- antimony oxysulfide (Sb2OS2) (C2, #5): r2SCAN+rVV10 volume 22.3 Å³ per atom; vs experiment: Sb2OS2 (P-1): volume = 22.01 Å³/atom (diffraction)
- LaCoSi (P4/nmm, #129): PBE volume 20.1 Å³ per atom
- NiInCl3 (P63/mmc, #194): r2SCAN+U+rVV10 volume 23.2 Å³ per atom
- Ba2Ag5BiTe6 (C2/m, #12): r2SCAN+rVV10 volume 30.2 Å³ per atom
- CsAgCl2 (Fddd, #70): PBE volume 34.6 Å³ per atom; vs experiment: CsAgCl2 (Cmcm): volume = 29.84 Å³/atom (diffraction)
- (C4H4N2)(C2Cl2) (P-1, #2): r2SCAN+D4 volume 13.2 Å³ per atom
- ZnMn4O5 (I-4, #82): r2SCAN+U volume 13.0 Å³ per atom
- V3C2 (Fddd, #70): r2SCAN volume 10.3 Å³ per atom
- Lu3InO6 (P21/c, #14): HSE06 volume 13.0 Å³ per atom
- monazite lanthanum chromate(V): r2SCAN volume 13.7 Å³ per atom
- CaCuSb (P63/mmc, #194): r2SCAN volume 23.4 Å³ per atom; vs experiment: volume = 23.29 Å³/atom (diffraction)
- cubic potassium hexachlorohafnate: HSEsol volume 27.5 Å³ per atom
- Rb2HgO2 (I4/mmm, #139): PBE volume 25.8 Å³ per atom; vs experiment: volume = 24.20 Å³/atom (diffraction)
- Zn7Ga11Sn7P25 (P1, #1): r2SCAN volume 21.5 Å³ per atom
- MoAl3 (C2/m, #12): PBE volume 15.3 Å³ per atom; vs experiment: MoAl3 (Cm): volume = 15.11 Å³/atom (diffraction)
- ThNi4Al (Cmmm, #65): r2SCAN volume 14.4 Å³ per atom
- Ac4C2Cl5 (C2/m, #12): r2SCAN volume 27.3 Å³ per atom
- GePS (P2221, #17): r2SCAN+D4 volume 23.0 Å³ per atom
- RbCaGaF6 (F-43m, #216): PBE volume 16.6 Å³ per atom
- LuAgTe2 (P21/m, #11): r2SCAN+rVV10 volume 29.4 Å³ per atom
- LiBi2CuS4 (Cmcm, #63): r2SCAN+rVV10 volume 22.0 Å³ per atom
- cubic BaZrO3 (Pm-3m): HSE06 volume 14.7 Å³ per atom; vs experiment: volume = 14.73 Å³/atom (diffraction)
- MnClF2 (P4/mmm, #123): r2SCAN+rVV10 volume 17.1 Å³ per atom
- barium titanium selenide (BaTiSe3) (Pnma, #62): r2SCAN volume 26.0 Å³ per atom